We ran r²SCAN on trigonal Zn5Mg2Ge4TeO18 [P3, no. 143] and found that its crystal density is 5.93 g/cm3, its energy relative to the most stable decomposition products is 31 meV/atom and its cohesive energy E_c is 4.50 eV per atom.
We ran PBE on hexagonal Cu5Pd2 [P6/mmm, no. 191] and found that its average volume per atom is 13.1 Å³/atom.
We ran r²SCAN on Co3B [Pnma] and found that its magnetization M is 1.06 μ_B/atom. In experiments on it, the saturation moment per atom is 0.84 μB (Fe3C type, bulk magnetic measurements).
When interstitial H in OsPtBe2 [Fm-3m] is calculated with r²SCAN, the binding energy of an extra hydrogen atom to the host lattice is -0.43 eV, the lattice volume expansion due to a single hydrogen interstitial is 2.9 Å^3 and the M_tot(host cell + one H atom) − M_tot(host cell) is 0.00 μ_B.
We ran r²SCAN on tetragonal BaBr2·2H2O [I4mm, no. 107] and found that its magnetization M is 0.00 μ_B/atom.
When Cu2CdI4 [I-42m] is calculated with r²SCAN+rVV10, the crystal density is 5.53 g/cm3, the energy relative to the most stable decomposition products is 29 meV/atom and the cohesive energy E_c is 2.59 eV per atom.
We ran r²SCAN on hexagonal NaH [P63/mmc, no. 194] and found that its enthalpy of formation is -0.27 eV per atom. When NaH (rock-salt, Fm-3m) is measured, the formation enthalpy is -13.7 kcal/mol (298 K).
We ran r²SCAN+rVV10 on the beta-ThSi2 (21-30) surface and found that its E_surf is 1.19 J/m2.
We ran r²SCAN on the tetragonal PtNb4SiSb2 (211) surface [I4/mcm, no. 140] and found that its E_surf is 1.30 J/m2.
When orthorhombic CdMgRb4O4 [I222, no. 23] (start: r²SCAN) is calculated with G0W0@r²SCAN, the lowest direct r2SCAN+G0W0 bandgap is 4.11 eV and the ΔE_g (direct minus fundamental, G0W0 from r²SCAN) is 0.11 eV.
We ran r²SCAN on monoclinic CuNaO2 [C2/m, no. 12] (face: (0 0 1)) and found that its contribution of {001} to the surface area of the equilibrium crystal shape (ECS) is 3 %.
When c-BP is calculated with r²SCAN+rVV10, the enthalpy of formation is -0.49 eV per atom. Measurements on it find a formation enthalpy of -115 kJ/mol, or -0.598 eV per atom (give or take 0.024, from β-rhombohedral boron and white phosphorus, at 298 K, by fluorine combustion calorimetry).